double perovskite Ca2NiWO6: calculated and measured properties

Néel temperature. Calculations give 24 K with r²SCAN+U. In the lab it is 52.5 K (by magnetic susceptibility, on a polycrystal).

Volume. Calculations give 11.47 Å³/atom with HSE06, 11.69 Å³/atom with PBE, 11.94 Å³/atom with CHGNet 0.3.0 (machine-learned potential), 11.92 Å³/atom with PBE+U, 11.22 Å³/atom with PBEsol, 11.41 Å³/atom with r²SCAN, 11.3 Å³/atom with r²SCAN+rVV10, 11.38 Å³/atom with r²SCAN+U+rVV10 and 11.49 Å³/atom with r²SCAN+U. In the lab it is 11.50 Å³/atom (diffraction).